Formula, Space group, Case, Functional, Remark, Result, experiment
BaCuAs, P213, "neutral O interstitial, 24-atom cell", DFT (LDA), -, calculated largest energy gap near the Fermi level 0.437 eV; calculated HOMO-LUMO energy gap ΔE_HL 0.000 eV, -
GaGe2Bi, #122, -, WC, -, density of electronic states g(E) within roughly 0.2 eV on either side of the Fermi level 0.111 states/eV per atom, -
Y2Pd4CuGa3, #115, "neutral Ga-on-Cu antisite (Ga_Cu), cell size N_atoms = 40", HISS, -, density of electronic states g(E) within roughly 0.4 eV on either side of the Fermi level 0.414 states/eV per atom, -
InSb2, P6/mmm, -, DFT-PBEsol, -, density of electronic states g(E) within roughly 0.4 eV on either side of the Fermi level 0.526 states/eV per atom, -
Au12AgZn3, #123, "neutral Au vacancy (V_Au) (site 3 of 5), 32-atom simulation cell, with respect to the elemental phases", r2SCAN+SOC, doubtful: it includes the strain energy of another functional's geometry, defect formation enthalpy ΔH_f 0.50 eV, -
ordered Hf0.75Ti0.25S1.25Se0.75, -, two-dimensional (2D) nanosheet, DFT-PBEsol, -, calculated largest energy gap near the Fermi level 0.347 eV; calculated HOMO-LUMO energy gap ΔE_HL 0.347 eV, -
Zr3Ge2SiN8, #44, "neutral Si interstitial (Si_i), 28-atom simulation cell, with respect to the elemental phases", SCAN, doubtful: it includes the strain energy of another functional's geometry, defect formation enthalpy ΔH_f -1.14 eV, -
ThPt2B2C, #139, -, DFT-r2SCAN, -, density of electronic states g(E) within roughly 0.2 eV on either side of the Fermi level 0.421 states/eV per atom, -
Sc3Co2Ga, #123, -, DFT-PBEsol, -, density of electronic states g(E) within roughly 0.4 eV on either side of the Fermi level 0.566 states/eV per atom; degree of spin polarisation around E_F 9.44 %; maximum site-projected spin moment 0.499 Bohr magnetons, -
Bi3SbSeTe5, #160, "S dopant on a Se site (S_Se), on 1 of 4 sublattice sites", rVV10, -, energy of substitution -0.08 eV, -
Ag2CuTiS4, I-42m, "neutral Ti vacancy, 40-atom cell, from the pure elements", MACE-MPA-0 (machine-learned potential), -, defect formation enthalpy ΔH_f 6.33 eV, -
TaGe2, P6222, "(0001) surface, 4.5 Å film", DFT-r2SCAN, -, average nearest-neighbor distance 2.619 Å; extent of the slab's atomic coordinates along the surface normal 2.526 Å; minimum interatomic distance 2.619 Å, -
Ta4B7P, #65, small pair separation, HISS, doubtful: it includes the strain energy of another functional's geometry, binding energy E_b of the defect pair (negative for attraction) -0.346 eV, -
NdH2O2Cl, P21/m, -, PBEsol+U+SOC, -, magnetic moment per atom 0.49 μB/atom, -
ordered GaP0.5As0.5, #1, "neutral As-on-P antisite (As_P) (site 2 of 4), cell size N_atoms = 32", DFT-PBEsol, -, calculated largest energy gap near the Fermi level 1.022 eV; calculated HOMO-LUMO energy gap ΔE_HL 1.022 eV, "undoped GaP0.5As0.5 (alloy, F-43m): band gap 2.0 eV (300 K)"
Al3As2Sb, #6, "neutral interstitial H atom (H_i), 48-atom simulation cell, with respect to the elemental phases", DFT (LDA), doubtful: it includes the strain energy of another functional's geometry, defect formation enthalpy ΔH_f 1.24 eV, -